First-principles data

| formula | symmetry | system | method | remark | result | measured |
|---|---|---|---|---|---|---|
| tetragonal ZrAgSiAs | P4/nmm, tetragonal | - | PBEsol | - | volume 17.3 Å³/atom | - |
| rhombohedral SrAg4SbBi | R3m, rhombohedral | - | PBEsol | - | density of states within about 0.2 eV of the Fermi level 0.192 states/eV per atom | - |
| cubic PbCl2 | Fm-3m, cubic | +3% strain applied along the [110] axis | MACE-MPA-0 (machine-learned potential) | - | energy relative to the unstrained cell 1.836 meV/atom; uniaxial stress, positive in tension 0.677 GPa | - |
| orthorhombic SnPbGe2 | Pmn2_1, orthorhombic | (001) in-plane biaxial strain of -2% | PBEsol | - | volume 29.6 Å³/atom | - |
| CdHg2ZnS4 | Cm | +3% shear strain between [010] and [100] | PBEsol | - | calculated band gap 0.22 eV | - |
| α-LiAlO2 | - | (0001) in-plane biaxial strain of +1% | PBE | - | strain normal to the (0001) plane -0.219 % | - |
| trigonal Ga2AlPAs2 | P3m1, trigonal | (11-20) in-plane biaxial strain of -0.75% | AM05 | - | mean electron mass 0.08 m_e | - |
| tetragonal K2La2Si3O10 | I4/mmm, tetragonal | - | PBEsol | - | elastic constant C13 74.92 GPa; elastic constant C33 131.1 GPa; elastic constant C44 51.71 GPa; Poisson's ratio (Hill average) 0.258; longitudinal speed of sound in a polycrystal 6.489 km/s; transverse speed of sound in a polycrystal 3.708 km/s | - |
| hexagonal InGaTe3 | P6_3/mmc, hexagonal | - | r²SCAN | - | volume 32.2 Å³/atom | - |
| Cd2Hg2Se3Te | Pm | - | PBEsol | - | lattice constant a 7.182 Å; lattice constant b 4.396 Å; lattice constant c 7.607 Å; density 6.848 g/cm³; mean distance to the nearest neighbour 2.670 Å; β of the conventional cell 90.00 ° | - |
| α-Sn | Fd-3m, cubic | - | PBEsol | without LO-TO splitting | top optical phonon 181 cm-1 | Sn (diamond cubic (alpha-Sn), Fd-3m): highest zone-centre phonon = 198 cm⁻¹ (film, 300 K, Raman spectroscopy) |
| Hf2ZrO6 | Immm | - | PBEsol | - | volume 10.7 Å³/atom | - |
| cubic MnFeCoSn | F-43m, cubic | -2.25% strain along [110], no Poisson relaxation | PBEsol | - | mean distance to the nearest neighbour 2.504 Å; shortest distance from Mn to its first shell of neighbours 2.499 Å; longest distance from Mn to its first shell of neighbours 2.556 Å | - |
| B2 YZn | Pm-3m, cubic | - | PBEsol | - | volume 21.8 Å³/atom | volume = 22.90 Å³/atom (diffraction) |
| monoclinic LiCo3O6 | C2/m, monoclinic | (001) in-plane biaxial strain of +2% | r²SCAN | - | largest spin moment on one atom 0.581 μB | - |
| Al2S3 | P-3m1 | - | LDA | - | volume 18.0 Å³/atom | - |
| zinc-blende TaC | - | - | PBEsol | - | density of states within about 0.2 eV of the Fermi level 0.359 states/eV per atom; mean Fermi velocity 6.966 10⁵ m/s; shear modulus (Hill average) 81.74 GPa; Young's modulus (Hill average) 220.1 GPa; energy relative to the rocksalt structure 611.8 meV/atom | TaC (B1, Fm-3m): shear modulus = 220 GPa (300 K); TaC (Fm-3m): Young's modulus = 560 GPa |
| orthorhombic tridymite (SiO2) | C222_1, orthorhombic | - | PET-OMAD-S (machine-learned potential) | - | volume 15.3 Å³/atom | volume = 15.08 Å³/atom (diffraction) |
| cubic ordered Mg0.5Hg0.5In2S4 | F-43m, cubic | - | r²SCAN | - | volume 23.0 Å³/atom | - |
| orthorhombic ZnB2CSi | Pmn2_1, orthorhombic | - | PBEsol | - | density of states within about 0.2 eV of the Fermi level 0.114 states/eV per atom | - |
| monoclinic KMnP2S7 | C2, monoclinic | - | LDA | doubtful: the average over energy may be far from the value at the Fermi level itself, and can even change the other way | spin polarisation near the Fermi level 89.19 % | - |
| Al2GaN3 | P3m1 | - | PBEsol | - | energy of formation -1.17 eV/atom | - |
| monoclinic ordered In0.25Ga0.25Al0.5P | Pm, monoclinic | -0.75% strain applied along the [010] axis | HSE06@PBE | - | calculated band gap 2.27 eV | - |
| ABW-type CsAlSiO4 | - | - | PBEsol | - | longest distance from Al to its first shell of neighbours 1.770 Å | - |
| perovskite RbCoF3 | - | - | LDA | - | largest spin moment on one atom 2.597 μB | RbCoF3 (phase not stated): ordered moment = 3 μB (for Co, 4.2 K) |
| trigonal NbSiC2 | P3m1, trigonal | - | optB86b-vdW | - | density of states within about 0.4 eV of the Fermi level 0.244 states/eV per atom | - |
| tetragonal ordered PbZr0.5Ti0.5O3 | I4mm, tetragonal | (001) in-plane biaxial strain of -1.6% | TASK | - | calculated band gap 3.14 eV | - |
| rhombohedral PdBrI | R3m, rhombohedral | lattice parameters set to NiBrI values | rev-vdW-DF2 | - | mean distance to the nearest neighbour 2.699 Å; mean distance from the Pd site to its 6 nearest neighbours 2.711 Å | - |
| cubic ordered Sn0.75Si0.25C | P-43m, cubic | (001) in-plane biaxial strain of +1% | HSE06@PBE | - | calculated smallest direct gap 2.293 eV | - |
| hcp Mg | - | pressurized to 0.5 GPa | r²SCAN | - | resistivity times mean free path, ρλ (along c) 9.573 10⁻¹⁶ Ω m² | - |
| tetragonal AlGa2N3 | I-4m2, tetragonal | - | PBEsol | - | density 5.215 g/cm³; mean distance to the nearest neighbour 1.921 Å; lattice constant a 3.155 Å; lattice constant c 13.34 Å; mean distance from the N site to its 4 nearest neighbours 1.930 Å | - |
| cubic Ag2HgBi | F-43m, cubic | - | PBEsol | without LO-TO splitting | top optical phonon 78 cm-1 | - |